Calculated properties

The (311) surface of L12 TiIr3 in Pm-3m (5.8 Å film) was studied in r2SCAN+SOC (remark: doubtful: it includes the strain energy of another functional's geometry), where its surface energy equals 3.29 J/m².
The (100) facet of BaMgBiF in P4/nmm, No. 129 (film 13.9 angstroms in thickness) was studied in DFT-LDA (remark: doubtful: it includes the strain energy of another functional's geometry), where its surface energy equals 0.64 J/m².
A 2D sheet of ZrSe2I2 in C2/m, No. 12 (layer number N = 1) was studied in HSE06+D3, where its ionization potential equals 6.39 eV.
GaAl2P3 in Cc, No. 9 was studied in HSE, where its calculated band gap equals 2.31 eV.
Within HSE, a neutral missing indium atom in Hf3Rh2In3 in P31m, No. 157 (48 atoms per supercell) is found to have a density of states within about 0.4 eV of the Fermi level of 0.374 states/eV per atom.
Within GGA-PBEsol, BaSrNb4O12 in P2/m, No. 10 is found to have a mean electron effective mass of 0.79 electron masses.
Within GGA-PBEsol, Ca2PdNiAs4 in Pm, No. 6 is found to have a density of states within about 0.4 eV of the Fermi level of 0.372 states/eV per atom.
Ni substituting for Pt (11-fold site) in Pt5SnP in P4/mmm (1 in 20) was studied in HSE, where its density of states within about 0.4 eV of the Fermi level equals 0.279 states/eV per atom.
Within PBEsol+DMFT, Mo2V2S3Se5 in Pm, No. 6 is found to have a largest lasting moment of a d shell in the paramagnet of 0.340 μB and a largest instantaneous moment of a d shell of 1.824 μB.
Within DFT-LDA, ZrSe in P4/nmm, No. 129 is found to have a density of states within about 0.4 eV of the Fermi level of 0.634 states/eV per atom.
Boron on the sulfur site (site 2 of 3) in V5S8 in C2/m, No. 12 (substitution level 1/16) was studied in vdW-DF2 (remark: doubtful), where its net spin moment of the cell equals 7.077 μB and its largest spin moment on one atom equals 1.664 μB.
Within r2SCAN+SOC, the (001) facet of Y2Sb in P4/nmm, No. 129 (film 8.4 angstroms in thickness) is found to have a work function of 2.44 eV.
Within GGA-PBEsol, the (100) facet of Mg2LaSnGe in I4mm, No. 107 (film 13.2 angstroms in thickness) is found to have a surface energy of 1.10 J/m².
Within r²SCAN, the (100) facet of Co2NiAl in I-4m2, No. 119 (film 5.4 angstroms in thickness) is found to have a density of states within about 0.2 eV of the Fermi level of 0.635 states/eV per atom, a spin polarisation near the Fermi level of -38.71 % and a largest spin moment on one atom of 1.940 μB.
Within r²SCAN, a neutral H interstitial in VWIr2 in P4/mmm (32-atom cell, from the pure elements) is found to have a formation energy of 0.14 eV.
Sn substituting for Mg (4-fold site) in Mg9Si5 in P63/m (1 in 18) was studied in BEEF-vdW, where its substitution energy equals 1.23 eV.
Ba4Mg3Ag in P4/mmm, No. 123 was studied in GGA-PBEsol, where its elastic constant C33 equals 27.04 GPa, its elastic constant C44 equals 16.29 GPa, its Poisson's ratio (Hill average) equals 0.251, its longitudinal speed of sound in a polycrystal equals 2.948 km/s, its transverse speed of sound in a polycrystal equals 1.699 km/s and its elastic Debye temperature equals 168.1 K.
Selenium on the phosphorus site (next to 3 Nb and 3 Ti) in TiNb3C2P2 in P3m1, No. 156 (substitution level 1/8) was studied in HSE, where its density of states within about 0.4 eV of the Fermi level equals 0.246 states/eV per atom.
Oxygen on the nitrogen site in ZrTiN in Pmn21, No. 31 (substitution level 1/8) was studied in r²SCAN, where its lattice constant a equals 3.165 Å, its lattice constant b equals 5.249 Å, its lattice constant c equals 5.132 Å, its mean distance from the doped site to its 6 nearest neighbours equals 2.198 Å and its change in volume per atom equals -0.249 %.
Co2AuCuN in P4/mmm, No. 123 was studied in TASK, where its net magnetic moment equals 0.65 μB per atom.
The (11-20) facet of TiAuAl in P-6m2, No. 187 (film 8.7 angstroms in thickness) was studied in HSE, where its work function equals 4.64 eV.
Measurements on undoped MgGeO3 (Pbca) find an optical gap of 5.68 eV (polycrystal, 295 K, diffuse reflectance). Cobalt on the magnesium site in ilmenite-type MgGeO3 (x_Co = 25%) was studied in GGA-PBEsol (remark: doubtful), where its calculated widest gap near the Fermi level equals 0.924 eV.
The (110) surface of RhAl8 in I4/mmm (11.9 Å film) was studied in HSEsol (remark: doubtful: it includes the strain energy of another functional's geometry), where its surface energy equals 1.20 J/m².
The (111) facet of NiCd3 in Pm-3m, No. 221 (film 4.7 angstroms in thickness) was studied in GGA-PBEsol, where its work function equals 4.27 eV.
The (110) facet of PtAg5 in P4/mmm, No. 123 (film 6.0 angstroms in thickness) was studied in GGA-PBEsol, where its work function equals 4.68 eV.
A neutral indium-on-copper antisite defect (site 2 of 4) in HfCu8In3 in P1, No. 1 (36 atoms per supercell) was studied in HSE03, where its density of states within about 0.4 eV of the Fermi level equals 0.275 states/eV per atom.
The (010) facet of SrZn2F6 in C2/m, No. 12 (film 6.0 angstroms in thickness) was studied in HSE, where its electron affinity equals 1.98 eV.
Within rVV10, Hf3PtSe8 in P-3m1 is found to have a density of states within about 0.4 eV of the Fermi level of 0.144 states/eV per atom.
Co5GaC2 in Immm, No. 71 was studied in r²SCAN (remark: not the ground state; doubtful: it relaxed to a cell whose proportions differ from the given one's by over 8%), where its volume equals 9.5 Å³ per atom.
Within GGA-PBEsol, the (001) facet of β-RbSiH3 (film 13.2 angstroms in thickness) is found to have an electron affinity of 2.32 eV.
TiSbTe in C2/m was studied in TM (remark: doubtful: the average over energy may be far from the value at the Fermi level itself, and can even change the other way), where its density of states within about 0.4 eV of the Fermi level equals 0.288 states/eV per atom.
Within GGA-PBEsol, the (11-20) facet of In3AlN4 in R-3m, No. 166 (film 6.4 angstroms in thickness) is found to have a surface energy of 1.61 J/m².